DFT results

We ran GGA-PBEsol on SrCuN (P42/mmc) and found that its mean atomic volume is 17.0 Å³/atom. In the lab, SrCuN (Pnma) shows a volume of 17.92 Å³/atom (diffraction).
When V2AlZn5 (C222) is calculated with PET-OMat-S (machine-learned potential), the E_form is 0.07 eV/atom.
We ran MACE-MPA-0 (machine-learned potential) on MgPtPdGe (Pmmm, no. 47) and found that its isotropic shear modulus μ (Hill approximation) is 31.25 GPa, its VRH Young's modulus is 85.97 GPa, its Poisson's ratio (Hill) is 0.376, its polycrystalline longitudinal sound velocity is 3.835 km/s, its speed of sound (shear waves, polycrystal) is 1.712 km/s and its Debye temperature derived from elastic moduli is 230.6 K.
When L12 TaRh3 (Pm-3m, no. 221) (uniaxial [110] strain of -3.6%, laterally clamped) is calculated with GGA-PBEsol, the min. optical phonon freq. at Γ (imag. as negative) is 135.0 cm-1.
We ran HSE on Cr2Sn (I4/mmm, no. 139) and found that its Debye temperature derived from elastic moduli is 477.9 K.
When InAl3As2Sb2 (R3m, no. 160) (at 1.5 GPa) is calculated with HSE, the relative volume change is -2.341 %.
We ran PET-OMat-S (machine-learned potential) on NbAs2 (C2/m) (+3% biaxial strain in the (100) plane, other dimensions held) (remark: without LO-TO splitting) and found that its ω_max(Γ) is 241 cm-1. Experiment gives unstrained NbAs2 (monoclinic, C2/m) a highest zone-centre phonon of 300 cm⁻¹ (single crystal, 10 K, polarized Raman scattering).
When Ca2SeTe (R-3m) is calculated with PBEsol on HSE06 bands + SOC, the isotropic average of the electron mobility at T = 300 K is 76.11 cm²/(V s), the mobility of electrons within the basal plane at T = 300 K is 76.54 cm²/(V s), the c-axis electron mobility at 300 K is 75.27 cm²/(V s), the directionally averaged hole mobility at 300 K is 63.61 cm²/(V s), the 300 K ab-plane hole mobility μh is 77.91 cm²/(V s) and the out-of-plane (c-axis) hole mobility at 300 K is 35.02 cm²/(V s).
We ran PET-OMAD-S (machine-learned potential) on BaAu (P63/mmc) and found that its E_form is -0.56 eV/atom.
When MgBi4O8 (P-1, no. 2) is calculated with PBEsol+D3(BJ), the me* is 0.62 m₀.
We ran HSE on HgCd4SeTe4 (R3m, no. 160) ((0001) in-plane biaxial strain of +1.5%) and found that its calculated lowest direct bandgap is 0.782 eV.
When Li2ZrSe3 (C2/m) is calculated with DFT-LDA, the me* is 0.52 m₀.